Calculated properties

Compound	Space group	Case	Method	Remark	Result	measured
Ni₄YSi	Cmmm, No. 65	-	r²SCAN	-	mass per unit volume 7.319 g cm⁻³; average nearest-neighbour interatomic distance 2.428 Å; cell parameter a 5.029 Å; lattice parameter b 8.117 Å; lattice parameter c 3.910 Å; avg. NN distance at the Si site (8 neighbors) 2.363 Å	-
In₂CuSbSe₂	I4̄m2, No. 119	-	r²SCAN	-	mass per unit volume 5.671 g cm⁻³; average nearest-neighbour interatomic distance 2.585 Å; cell parameter a 4.353 Å; lattice parameter c 17.70 Å; avg. NN distance at the Sb site (4 neighbors) 2.779 Å	-
ordered Mg₀.₄Hg₀.₂Zn₀.₄Se	R3m, No. 160	-	r²SCAN	-	mass per unit volume 5.054 g cm⁻³; average nearest-neighbour interatomic distance 2.520 Å; cell parameter a 4.152 Å; lattice parameter c 51.17 Å; avg. NN distance at the Se site (4 neighbors) 2.550 Å	-
Mo	Im3̄m, No. 229	uniaxially strained by -1.5% along [001]	r²SCAN	-	mass per unit volume 10.27 g cm⁻³; average nearest-neighbour interatomic distance 2.722 Å; shortest Mo nearest-neighbour distance 2.722 Å; d_max from Mo to its first coordination shell 2.722 Å; average lateral strain 0.375 %	unstrained Mo (Im-3m): density = 10240 kg/m³, or 10.24 g/cm³
LaSeCl	Pnma	-	r²SCAN	-	mass per unit volume 5.507 g cm⁻³; average nearest-neighbour interatomic distance 2.990 Å; cell parameter a 7.645 Å; lattice parameter b 4.370 Å; lattice parameter c 9.145 Å; avg. NN distance at the Se site (13 neighbors) 3.467 Å	a = 7.606, b = 4.335, c = 9.101 Å (on the paper's own axes)
Ga₄Ta₄ScHf₃	I4mm, No. 107	-	r²SCAN	-	mass per unit volume 11.70 g cm⁻³; average nearest-neighbour interatomic distance 2.785 Å; cell parameter a 5.498 Å; lattice parameter c 14.87 Å; mean interatomic distance between scandium and its 9 nearest neighbouring atoms 3.013 Å; mean interatomic distance between hafnium and its 9 nearest neighbouring atoms 3.000 Å	-
B5N4Sb	I-4	-	r²SCAN	-	mass per unit volume 4.797 g cm⁻³; average nearest-neighbour interatomic distance 1.658 Å; cell parameter a 6.345 Å; lattice parameter c 3.986 Å; avg. NN distance at the Sb site (4 neighbors) 2.056 Å	-
Ca₃S₂Se	P3̄m1, No. 164	-	r²SCAN	-	mass per unit volume 3.013 g cm⁻³; average nearest-neighbour interatomic distance 2.881 Å; cell parameter a 4.089 Å; lattice parameter c 10.02 Å; avg. NN distance at the Ca site (6 neighbors) 2.892 Å	-
ordered RbCd₀.₅Zn₀.₅Bi	P6̄m2, No. 187	-	r²SCAN	-	mass per unit volume 5.532 g cm⁻³; average nearest-neighbour interatomic distance 3.184 Å; cell parameter a 4.864 Å; lattice parameter c 11.23 Å; avg. NN distance at the Bi site (3 neighbors) 2.808 Å	-
ordered GeS₀.₂Se₀.₂Te₀.₆	R3m, No. 160	-	HSE	-	mass per unit volume 3.996 g cm⁻³; average nearest-neighbour interatomic distance 2.638 Å; cell parameter a 3.810 Å; lattice parameter c 84.98 Å; avg. NN distance at the Ge site (4 neighbors) 2.891 Å	-
ordered NiGeS₀.₅Te₁.₅	R3m, No. 160	-	r²SCAN	-	mass per unit volume 6.154 g cm⁻³; average nearest-neighbour interatomic distance 2.517 Å; cell parameter a 3.825 Å; lattice parameter c 43.28 Å; Ni-site bond distance averaged over the first neighbor shell 2.470 Å	-
Pb₂Mn	I4/mcm, No. 140	-	r²SCAN	not the ground state	mass per unit volume 10.41 g cm⁻³; average nearest-neighbour interatomic distance 3.005 Å; cell parameter a 7.140 Å; lattice parameter c 5.875 Å; avg. NN distance at the Pb site (15 neighbors) 3.498 Å	-
Li5AgSb2O8	P-4	-	GGA-PBEsol	-	mass per unit volume 4.537 g cm⁻³; average nearest-neighbour interatomic distance 1.957 Å; cell parameter a 5.800 Å; lattice parameter c 5.595 Å; mean interatomic distance between silver and its 4 nearest neighbouring atoms 2.324 Å; mean interatomic distance between lithium and its 4 nearest neighbouring atoms 2.070 Å	-
CuPt₂B	Imma, No. 74	-	r²SCAN	-	mass per unit volume 15.11 g cm⁻³; average nearest-neighbour interatomic distance 2.124 Å; cell parameter a 5.466 Å; lattice parameter b 7.229 Å; lattice parameter c 5.167 Å; Cu-site bond distance averaged over the first neighbor shell 2.103 Å	-
Ga2Te5	I4/m	-	r²SCAN	-	mass per unit volume 5.617 g cm⁻³; average nearest-neighbour interatomic distance 2.707 Å; cell parameter a 8.151 Å; lattice parameter c 6.919 Å; avg. NN distance at the Ga site (4 neighbors) 2.651 Å	density = 5.85 g/cm³ (tetragonal), a = 7.913, c = 6.848 Å (X-ray diffraction)
GeO₂	Fddd, No. 70	-	r²SCAN	-	mass per unit volume 5.575 g cm⁻³; average nearest-neighbour interatomic distance 1.876 Å; mean interatomic distance between germanium and its 6 nearest neighbouring atoms 1.889 Å	GeO2 (tetragonal, P42/mnm): density = 6.239 g/cm³ (298 K)
Y6Al2C	Fm-3m	-	r²SCAN	-	mass per unit volume 4.356 g cm⁻³; average nearest-neighbour interatomic distance 2.618 Å; cell parameter a 9.705 Å; avg. NN distance at the C site (6 neighbors) 2.385 Å	-
Sr2Ag2MgO2Se2	I4/mmm	-	r²SCAN	-	mass per unit volume 6.044 g cm⁻³; average nearest-neighbour interatomic distance 2.498 Å; cell parameter a 4.122 Å; lattice parameter c 19.57 Å; avg. NN distance at the Ag site (4 neighbors) 2.770 Å	-
Cu₂Sn₃Al	Fmm2, No. 42	-	r²SCAN	-	mass per unit volume 7.378 g cm⁻³; average nearest-neighbour interatomic distance 2.756 Å; cell parameter a 5.475 Å; lattice parameter b 9.143 Å; lattice parameter c 9.176 Å; mean interatomic distance between aluminum and its 15 nearest neighbouring atoms 3.196 Å	-
Te5Se3O16	Pm	-	r²SCAN+D3(BJ)	-	mass per unit volume 5.088 g cm⁻³; average nearest-neighbour interatomic distance 1.782 Å; lattice parameter b 5.243 Å; lattice parameter c 8.612 Å; conventional-cell β 90.55 deg; mean interatomic distance between selenium and its 3 nearest neighbouring atoms 1.734 Å	-
ordered Rh₃As₀.₅P₁.₅	Fmm2, No. 42	-	r²SCAN	-	mass per unit volume 9.153 g cm⁻³; average nearest-neighbour interatomic distance 2.330 Å; cell parameter a 6.650 Å; lattice parameter b 6.848 Å; lattice parameter c 12.51 Å; mean interatomic distance between phosphorus and its 7 nearest neighbouring atoms 2.405 Å	-
Ta2Cu2In	I4/mmm	-	r²SCAN	-	mass per unit volume 12.03 g cm⁻³; average nearest-neighbour interatomic distance 2.758 Å; cell parameter a 3.312 Å; lattice parameter c 15.19 Å; avg. NN distance at the Cu site (13 neighbors) 2.963 Å	-
AuKF₆	R3̄m, No. 166	-	r²SCAN	-	mass per unit volume 4.804 g cm⁻³; average nearest-neighbour interatomic distance 2.029 Å; lattice parameter c 7.256 Å	a = 7.496, c = 7.315 Å (single crystal, single-crystal X-ray diffraction)
Pb₂ZnBeN₄	I4̄, No. 82	-	r²SCAN	-	mass per unit volume 8.549 g cm⁻³; average nearest-neighbour interatomic distance 1.929 Å; cell parameter a 4.702 Å; lattice parameter c 9.571 Å; avg. NN distance at the Pb site (4 neighbors) 2.200 Å	-